Simulation summary

According to r2SCAN meta-GGA, a (110) thin film of Ge4MoTi (~8 Å thick, indexed on the ordered crystal's axes) has an ionization potential of 4.28 eV.
At the HSE06 hybrid DFT level, the BiLuO4 (001) surface (P2/c) (film thickness 10.8 Å) shows an ionization potential of 8.46 eV.
According to DFT-LDA, a nanosheet of BrH3O (remark: doubtful) has an ionization potential of 7.78 eV.
According to DFT (PBEsol), the Ruddlesden-Popper strontium orthotitanate (100) surface (film thickness 9.7 Å) has an ionization potential of 4.06 eV.
At the DFT (PBEsol) level, the CdHg2Se5Zn2 (11-20) surface (R3m) (film thickness 8.4 Å) shows an ionization potential of 5.55 eV.
According to DFT (PBEsol), the CdO3Zn2 (010) surface (Cc) (film thickness 10.1 Å) has an ionization potential of 5.68 eV.
At the DFT (PBEsol) level, the BaLiP (11-20) surface (P-6m2) (film thickness 8.7 Å) shows an ionization potential of 2.65 eV.
According to r2SCAN+rVV10, the (111) surface of Cs2ThCl6 (Fm-3m) (6.2 Å film) has an ionization potential of 7.40 eV.
According to HSE06 hybrid DFT, the cotunnite-type europium dichloride (010) surface (film thickness 6.6 Å) has an ionization potential of 5.80 eV.
At the DFT (PBEsol) level, the N2Si (001) surface (Pa-3) (film thickness 8.9 Å) shows an ionization potential of 5.87 eV.
At the DFT-LDA level, the Al3As4Ga2P (11-20) surface (R3m) (film thickness 8.0 Å) shows an ionization potential of 5.48 eV.
According to DFT-LDA, the neutral v_Se defect (site 1 of 5) in a sheet of S5Se5Sn4Ti (30-atom supercell) has an ionization potential of 5.84 eV.
According to DFT-LDA, a (010) slab of BaMgF4 (barium magnesium fluoride) (Cmcm) (film thickness 7.2 Å) has an ionization potential of 8.48 eV.
At the vdW-DF2 level, the Cd4STe4Zn (11-20) surface (R3m) (film thickness 4.4 Å) shows an ionization potential of 5.73 eV.
At the WC level, the (110) surface of CsK4H5 (C2/m) (11.5 Å film) shows an ionization potential of 2.96 eV.
Experimentally, Rb2Te (phase not stated) has an ionisation energy of 3.7 eV (photoemission threshold). According to DFT (PBEsol), the α-rubidium telluride (010) surface (film thickness 5.5 Å) has an ionization potential of 2.57 eV.
According to r2SCAN+D3(BJ), the K2NiF4-type C2S (100) surface (film thickness 8.9 Å) has an ionization potential of 4.22 eV.
According to optB88-vdW, a (010) thin film of CKNS (~13 Å thick, outermost S replaced by Te) has an ionization potential of 5.64 eV.
According to rMS-RPBEl, the AuCaNSr (110) surface (Cmcm) (film thickness 10.8 Å) has an ionization potential of 2.28 eV.
At the r2SCAN meta-GGA level, a (11-20) thin film of AgInSe2 (silver indium diselenide) (~9 Å thick, indexed on the ordered crystal's axes) shows an ionization potential of 5.70 eV.
In experiments on GeS (orthorhombic (GeS-type, Pnma)), the ionisation energy is 5.7 eV (photoemission). According to rVV10, a nanosheet of GeS (germanium monosulfide) (P63mc) (1-layer-thick film) (remark: doubtful) has an ionization potential of 6.70 eV.
At the vdW-DF3-opt2 level, the Bi2CaZn2 (10-11) surface (P-3m1) (film thickness 10.4 Å) shows an ionization potential of 4.11 eV.
At the DFT-LDA level, the Cd4SeTe4Zn (010) surface (Cm) (film thickness 6.7 Å) shows an ionization potential of 5.55 eV.
At the SG4 level, the Bi2O7Si2 (110) surface (C2/m) (film thickness 11.1 Å) shows an ionization potential of 6.11 eV.